DFT results

YVO₄ (P4/nbm, tetragonal)
functional: HSE06
calculated band gap: 3.74 eV
lab value: YVO4 (I41/amd): optical gap = 4.0 eV (absorption edge, approximate)

CuScS₂ (I4̄2d, tetragonal), applied [001]–[110] shear of +3.38%
functional: HSE06
calculated band gap: 2.17 eV
lab value: unstrained CuScS2 (P3m1): band gap = 2.05 eV (powder, diffuse reflection spectroscopy)

AlBP2 (P3m1), +2% uniaxial strain along [11-20]
functional: HSE06
calculated band gap: 1.09 eV

4H-SnS₂, -2.4% strain applied along the [112̄0] axis
functional: HSE06+D3(BJ)
calculated band gap: 2.00 eV
lab value: unstrained SnS2 (4-layer polytype, P63mc): band gap = 2.22 eV (optical absorption)

L21 ZrNi₂Al
functional: r²SCAN
calculated band gap: 0.00 eV
lab value: band gap = 0 eV (Heusler, a metal, no gap)

ordered Sr₁.₅Ca₀.₅Pt₃Cu (R3m, rhombohedral)
functional: PBEsol
calculated band gap: 0.00 eV

RhGa₂ (I4/mcm, tetragonal)
functional: HSE06
remark: doubtful
calculated band gap: 0.00 eV

NiAs-type ScTe (P63/mmc), +2% uniaxial strain along [1-100], other dimensions held
functional: LAK
calculated band gap: 0.00 eV

TiPtSi (F-43m), +3% biaxial strain in the (110) plane, other dimensions held
functional: DD-RSH-CAM
calculated band gap: 1.25 eV

Pt₃Cu (P6₃/mmc, hexagonal)
functional: HSEsol+SOC
calculated band gap: 0.00 eV

infinite-layer CaCuO₂, +1% strain applied along the [100] axis
functional: PBEsol+D3(BJ)
calculated band gap: 0.00 eV
lab value: unstrained CaCuO2 (P4/mmm): band gap = 1.5 eV

K₃AuC₄N₄ (R3c, rhombohedral)
functional: GW (G0W0@r2SCAN)
calculated band gap: 7.02 eV

RbAlSi (P6̄m2, hexagonal)
functional: HSE06
calculated band gap: 0.85 eV

TaMoZnPt (Pmmm, orthorhombic)
functional: optB88-vdW
calculated band gap: 0.00 eV

SnSi₄Ge₂C (Pm, monoclinic), (001) biaxial strain, ε = -1%
functional: PBEsol
calculated band gap: 0.00 eV

NaPbIrH₆ (P3m1, trigonal)
functional: HSE06
calculated band gap: 2.95 eV

ScVO₄ (C2/m, monoclinic)
functional: HSE06
calculated band gap: 3.82 eV
lab value: ScVO4 (I41/amd): optical gap = 3.49 eV (77 K, lowest band of the luminescence excitation spectrum)

NiInCu₂ (I4̄m2, tetragonal)
functional: HISS
calculated band gap: 0.00 eV

InGeBiS (P3m1, trigonal)
functional: mBEEF
calculated band gap: 0.59 eV

ZrNiSn (P63mc)
functional: PBEsol+DMFT
calculated band gap: 0.00 eV
lab value: ZrNiSn (half-Heusler, F-43m): band gap = 0.66 eV (single crystal, ARPES)

MgSnBr₆ (R3̄, rhombohedral), (0001) biaxial strain, ε = -1.5%
functional: HSE06
calculated band gap: 2.32 eV

Ru₂NiGa (P4/mmm, tetragonal)
functional: OFR2
calculated band gap: 0.00 eV

ordered Mg₀.₅Cd₀.₂₅Zn₀.₂₅O (P4̄m2, tetragonal)
functional: evGW0@r2SCAN
calculated band gap: 3.43 eV

Mo4N3 (I4/mmm), on the lattice of Nb4N3
functional: HISS
calculated band gap: 0.00 eV